Simulation summary

Co2As2O5 (P-1) was studied in r2SCAN+U (remark: the magnetic order is undecided), where its largest atomic moment equals 2.60 μB, its magnetisation equals 0.29 T and its lead of parallel spins over the best other order equals -3 meV per magnetic atom.
Within DFT (r2SCAN), Sn3Co2Fe (Pmma) is found to have a largest atomic moment of 2.66 μB, a magnetisation of 0.00 T and a size of the spin polarisation at Fermi level of 0.00 %.
Ir4EuSm (F-43m) was studied in DFT (r2SCAN) (remark: 4f moments left out), where its largest atomic moment equals 6.65 μB, its magnetisation equals 0.67 T, its size of the spin polarisation at Fermi level equals 64 % and its lead of parallel spins over the best other order equals 20 meV per magnetic atom.
Within DFT (r2SCAN), SnTi3 (Pm-3m) is found to have a largest atomic moment of 1.07 μB, a magnetisation of 0.63 T, a size of the spin polarisation at Fermi level of 54 % and a lead of parallel spins over the best other order of 15 meV per magnetic atom.
In the lab, Cu2V2O7 (Fdd2) shows an ordered moment of 0.93 μB (for Cu, neutron diffraction). Cu2V2O7 (copper pyrovanadate) (P-1) was studied in r2SCAN+U, where its largest atomic moment equals 0.72 μB, its magnetisation equals 0.00 T and its lead of parallel spins over the best other order equals -4 meV per magnetic atom.
NiGeO3 (R-3) was studied in r2SCAN+U, where its largest atomic moment equals 1.70 μB, its magnetisation equals 0.00 T and its lead of parallel spins over the best other order equals -2.5 meV per magnetic atom.
Co3CaSi2 (Imma) was studied in DFT (r2SCAN), where its largest atomic moment equals 0.94 μB, its magnetisation equals 0.00 T, its size of the spin polarisation at Fermi level equals 0.00 % and its lead of parallel spins over the best other order equals -25 meV per magnetic atom.
Within DFT (r2SCAN), GdScSi (I4/mmm) is found to have a largest atomic moment of 7.32 μB, a magnetisation of 1.35 T, a size of the spin polarisation at Fermi level of 59 % and a lead of parallel spins over the best other order of 51 meV per magnetic atom.